Formula  Symmetry  System  Theory  Cell volume per atom [Å^3/atom]  lab value
Hg5O  R-3m  no spin  r2SCAN+rVV10  21.2  -
Hg2WTe2O8  P-1  -  DFT-r2SCAN  18.7  -
PtAsP  P2_13  -  DFT-r2SCAN  16.8  -
NaAlSi2  I-42d  -  DFT-r2SCAN  20.2  -
YTeBr  Pmmn  -  r2SCAN+rVV10  34.6  -
TlI5  Immm  -  r2SCAN+rVV10  44.4  -
K6Ti2O7  P21/c  -  r2SCAN+rVV10  18.7  volume = 19.16 Å³/atom (diffraction)
AsP  C2/m  -  r2SCAN+rVV10  21.6  -
SrHgS2  R-3m  -  DFT-HSE06  34.2  -
LiPbPO4  Cc  -  DFT-PBEsol  13.3  LiPbPO4 (Pna21): volume = 12.91 Å³/atom (diffraction)
ordered K0.5Na0.5HgBi  P-4m2  -  DFT-r2SCAN  31.4  -
Ba3CdN  P6_3/mmc  -  DFT-PBEsol  34.5  -
LiCaP  Pnma  -  r2SCAN+rVV10  18.8  -
GaSCl  Pnma  -  r2SCAN+rVV10  25.7  -
Au4Si  I-42m  -  DFT-r2SCAN  18.0  -
TeO2  P212121  -  r2SCAN+rVV10  14.5  volume = 15.23 Å³/atom (diffraction)
MnCoCuGe2  Pmma  -  DFT-r2SCAN  13.5  -
Ho5Mg3P5S2  P3m1  -  DFT-r2SCAN  21.6  -
AcAsTe  Pnma  -  r2SCAN+D4  30.9  -
BiSBr  Pmmn  -  HSE06+D3  29.1  BiSBr (Pnma): volume = 26.00 Å³/atom (diffraction)
LuRh3B2  P6/mmm  -  DFT-PBE  13.1  -
LiF  R3m  -  DFT-r2SCAN  9.3  LiF (Fm-3m): volume = 8.17 Å³/atom (diffraction)
Rh2MnGa  Fm-3m  -  DFT-r2SCAN  13.7  -
Au2Tl2Br  I4/mmm  -  r2SCAN+rVV10  26.5  -